cesium diuranate (C2/m, no. 12) / HSE06 / calculated smallest direct gap: 3.52 eV
sodium hexafluorobismuthate (R-3, no. 148) / r²SCAN+rVV10 / calculated smallest direct gap: 3.87 eV
Na2AuSb (Cmcm, no. 63) / HSE06 / calculated smallest direct gap: 0.72 eV / calculated fundamental gap including spin–orbit effects: 0.53 eV
Na2Al2Sb2O7 (P-3m1, no. 164) / HSE06 / calculated smallest direct gap: 4.73 eV / ρ: 3.64 g/cm^3 / energy relative to competing phases: 26 meV per atom
alpha-BiB3O6 (C2) / HSE06 / calculated smallest direct gap: 5.85 eV / calculated fundamental gap including spin–orbit effects: 4.86 eV; vs lab value: band gap = 4.55 eV (single crystal)
Hf2Ir2BiAs (P-4m2, no. 115) / HSE06 / calculated smallest direct gap: 0.12 eV
Mg2PoBr2 (R-3m, no. 166) / HSE06+D3 / calculated smallest direct gap: 1.74 eV / ρ: 5.25 g/cm^3
elpasolite Cs2KAlF6 (Fm-3m) / HSE06 / calculated smallest direct gap: 9.41 eV
boron disulfide (P21/c, no. 14) / HSE06 / calculated smallest direct gap: 3.49 eV
KAgMg2F6 (P4/mmm, no. 123) / HSE06 / calculated smallest direct gap: 5.57 eV
GaSeCl (P3m1, no. 156) / HSE06+D3 / calculated smallest direct gap: 3.36 eV / ρ: 4.02 g/cm^3 / energy relative to competing phases: 10 meV per atom; vs lab value: GaSeCl (phase not stated): density = 3.54 g/cm³
AgAuBr2Cl2 (C2/c, no. 15) / vdW-DF-cx / calculated smallest direct gap: 0.69 eV
Cd2AlSbSe2 (Pmn21, no. 31) / HSE06 / calculated smallest direct gap: 1.05 eV / ρ: 5.08 g/cm^3
Lu2BiSbO6 (R3, no. 146) / HSE06 / calculated smallest direct gap: 4.45 eV
niobium oxytrichloride (Pna21, no. 33) / HSE06 / calculated smallest direct gap: 3.70 eV
NaTmTi2O6 (Pmn21, no. 31) / HSE06 (remark: 4f levels left out) / calculated smallest direct gap: 4.17 eV
Cs2HfSeS2 (Cmcm, no. 63) / HSE06 / calculated smallest direct gap: 2.79 eV
BiAlBr6 (R3, no. 146) / HSE06 / calculated smallest direct gap: 4.14 eV
thorium titanate (P-31m, no. 162) / HSE06 / calculated smallest direct gap: 4.96 eV
SrMg2RuH8 (P-3m1, no. 164) / HSE06 / calculated smallest direct gap: 4.30 eV
GaSeI (P3m1, no. 156) / HSE06 / calculated smallest direct gap: 0.87 eV
Cu3PoS3Cl (R3m, no. 160) / HSE06 / calculated smallest direct gap: 1.97 eV / ρ: 5.25 g/cm^3 / energy relative to competing phases: -13 meV per atom
NaSm(CO3)2 (R-3, no. 148) / HSE06 (remark: 4f levels left out) / calculated smallest direct gap: 6.73 eV
CsIrS2 (P63/mmc) / HSE06 / calculated smallest direct gap: 2.38 eV / calculated fundamental gap including spin–orbit effects: 2.26 eV